| Crystal | Space group | Case | measured | Theory | Remark | Volume [Å³/atom] |
|---|---|---|---|---|---|---|
| C$_{15}$Bi$_{2}$O$_{15}$W$_{3}$ | P-1 | at 1.5 gigapascals | C15Bi2O15W3 (P-1) at ambient pressure: volume = 17.61 Å³/atom (diffraction) | DFT (LDA) | doubtful: the cell isn't fully relaxed | 14.1 |
| SrCd$_{2}$P$_{2}$ | P-3m1 | - | - | DFT-PBEsol | - | 23.2 |
| Fe9Ge | C2/m | spins ferromagnetic | - | DFT-PBEsol | - | 11.2 |
| monoclinic indium niobate | - | uniaxial strain ε = +0.8% along [100] | unstrained InNbO4 (P2/c): volume = 11.96 Å³/atom (diffraction) | MACE-MPA-0 (machine-learned potential) | - | 12.7 |